First-principles data

r2SCAN+U gives VP2O7 (space group Fdd2) a mean atomic volume of 12.8 Å³/atom. Experiment gives VP2O7 (P21) a volume of 12.38 Å³/atom (diffraction).